Simulation summary

Crystal & Symmetry & Case & Theory & Volume [Å³/atom] & measured \\
\hline
BiCrO$_3$ & R3c & - & r2SCAN & 11.9 & BiCrO3 (C2/c): volume 11.77 Å³/atom (50 K, diffraction) \\
Cs$_2$SrSnI$_6$ & C2/m & - & r2SCAN & 47.2 & - \\
Sc4Sn3O12 & P-1 & - & r2SCAN+rVV10 & 11.5 & - \\
HfNbNi2 & R3m & - & r2SCAN & 14.6 & - \\
La$_3$RuPb & Cmcm & - & r2SCAN & 32.3 & - \\
Na2PdTe2 & Cmc21 & - & r2SCAN+rVV10 & 26.8 & - \\
LiMgGe$_3$N$_5$ & P2$_1$ & without spin polarization & r2SCAN & 11.3 & - \\
La$_2$Co$_{15}$Ni$_2$ & R$\bar{3}$m & - & r2SCAN & 13.2 & - \\